Simulation summary

## KInPu<sub>2</sub>Cl<sub>8</sub> [P2/m]
r²SCAN+U results
net magnetic moment μ: 0.00 μB per atom

## SbH2Cl6 [C2/c]
r²SCAN+rVV10 results
occupied Cl 3p band center relative to the valence band maximum: -2.68 eV

## Y2Pt2Al [Immm]
DFT (r2SCAN) results
imaginary part of the interband dielectric function at 3 eV: 7.0
imaginary part of the interband dielectric function at 5 eV: 7.2

## BaGa<sub>4</sub>Te<sub>7</sub> [Pmn2<sub>1</sub>]
r²SCAN+rVV10 results
volume per atom: 32.8 Å3/atom

## Sc4TiAl [Cmmm]
DFT (r2SCAN) results
main component V<sub>zz</sub> of the EFG tensor at Ti: -2.51 ×10²¹ V/m²
EFG asymmetry (Ti): 0.11
abs(C<sub>Q</sub>) for Ti: 15.0 MHz
frequency of the uppermost Ti NQR line: 3.21 MHz
main component V<sub>zz</sub> of the EFG tensor at Al: 0.27 ×10²¹ V/m²
EFG asymmetry (Al): 0.70

## RbBa2V2F11 [I4/mmm]
r²SCAN+U results
Bader volume averaged over Rb sites: 28.6 Å³
Bader volume averaged over Ba sites: 22.6 Å³
Bader volume averaged over V sites: 7.7 Å³
Bader volume averaged over F sites: 15.1 Å³

## CaAgP [F-43m]
DFT (r2SCAN) results
volume per atom: 22.3 Å3/atom
measured: CaAgP (P-62m): volume 19.93 Å³/atom (diffraction)

## C<sub>9</sub>H<sub>6</sub>AuClN<sub>3</sub>PS<sub>3</sub> [P-1]
r²SCAN+rVV10 results
n(N 2p) per atom summed over filled states: 3.5
occupied N 2p band center relative to the valence band maximum: -3.38 eV
n(H 1s) per atom summed over filled states: 0.7
occupied H 1s band center relative to the valence band maximum: -6.22 eV
n(S 3p) per atom summed over filled states: 3.7
occupied S 3p band center relative to the valence band maximum: -3.32 eV